DFT results

DFT (PBEsol) gives orthorhombic InNi2Zr2 [Cmmm] a volume per atom of 17.2 Å³/atom.

DFT (r2SCAN) gives rhombohedral MoTiC2 [R-3m] a volume per atom of 10.2 Å³/atom.

DFT (r2SCAN) predicts that triclinic SnBe2SiSb3As [P1] has a volume per atom of 24.9 Å³/atom.

BEEF-vdW gives rhombohedral SnPbO3 [R3c] a volume per atom of 14.3 Å³/atom. As measured, SnPbO3 (Fd-3m) has a volume of 15.39 Å³/atom (diffraction).

rev-vdW-DF2 gives MoSTe [Imm2] a volume per atom of 22.2 Å³/atom.

EAM (force field) gives monoclinic Pd2PtCo3 [C2/m] a volume per atom of 13.0 Å³/atom.

MACE-MPA-0 (machine-learned potential) gives monoclinic FeCaGe2O6 [C2/c] a volume per atom of 12.7 Å³/atom.

DFT (PBEsol) predicts that BiSb3Te3S3 [Pm] has a volume per atom of 29.5 Å³/atom.